First-principles data

With B1WC, we obtain for O4 Ru1 (C2/c) (1.5 GPa) a theoretical band-gap energy of 3.43 eV.
Calculations on F4 Gd3 S2 (I4/mmm) with HSE06 yield a net magnetic moment μ of 2.39 μB per atom.
When Cu1 Ga1 S2 (chalcopyrite, I-42d) is measured, the hole mass is 0.69 m_e. With mBEEF, we obtain for Cu1 Ga1 S2 (R-3m) a hole eff. mass (directional harmonic avg.) of 0.684 m_e.
Calculations on C8H28F6N2O4V2 (P-1) (1 GPa) with r²SCAN+D3(BJ) (remark: without LO-TO splitting) yield a highest phonon wavenumber at q = 0 (without LO–TO splitting) of 3344 1/cm.
Calculations on Ag3 Al6 Cu1 (P3m1) with EAM (force field) (remark: without LO-TO splitting) yield a highest phonon wavenumber at q = 0 (without LO–TO splitting) of 283 1/cm.
Calculations on Eu1 Hg1 (R-3m) with PET-OMat-S (machine-learned potential) (remark: doubtful: it relaxed to a cell whose proportions differ from the given one's by over 8%) yield a Voigt–Reuss–Hill shear modulus of 9.14 GPa, an E_Hill of 24.69 GPa, a highest Γ-point phonon frequency of the simulation cell of 86.45 1/cm, an energy per atom referenced to the CsCl-type structure of 153.6 meV per atom, a Poisson's ratio (Hill) of 0.350 and a vL (polycrystal) of 2.170 km s⁻¹.
With PBEsol, we obtain for Au3 In2 Pd3 (Pmmm) a Voigt–Reuss–Hill shear modulus of 37.16 GPa, an E_Hill of 103.5 GPa, a Poisson's ratio (Hill) of 0.393, a vL (polycrystal) of 3.848 km s⁻¹, a S-wave velocity of the polycrystalline material of 1.616 km s⁻¹ and a Debye temperature from elastic constants of 213.2 K.
Calculations on Cd1 K2 O4 Ti1 (I-4) (sheared by +2.25% between the [001] and [110] axes) with r2SCAN yield a theoretical min. direct gap of 3.916 eV.
Experimentally, unstrained LaNiO3 (R-3c) has a band gap of 0 eV (a metal, no gap). Calculations on rhombohedral LaNiO3 ((0001)-plane biaxial strain: +3%) with BLYP yield a theoretical band-gap energy of 0.00 eV.
With HSE06+D3, we obtain for γ-glycine (C2H5NO2) (P31) (at 1 GPa) a ΔV/V0 of -3.158 %.
Calculations on Co2 Cu1 Zr2 (Immm) with PET-OMat-S (machine-learned potential) yield a Voigt–Reuss–Hill shear modulus of 36.70 GPa, an E_Hill of 101.5 GPa, a Poisson's ratio (Hill) of 0.383, a vL (polycrystal) of 4.966 km s⁻¹, a S-wave velocity of the polycrystalline material of 2.165 km s⁻¹ and a Debye temperature from elastic constants of 292.4 K.
With r2SCAN, we obtain for Br6 Rb2 U1 (Fm-3m) an average volume per atom of 37.3 Å³ per atom.